DFT-r2SCAN run on L12 NbRh3 finished: V/N = 14.5 Å³ per atom; vs experiment: volume 14.34 Å³/atom (diffraction)
DFT-HSE06 run on Hf2InB2(110) surface (#65), 9.1 Å thick (remark: doubtful: it includes the strain energy of another functional's geometry) finished: γ_surf = 2.30 J m-2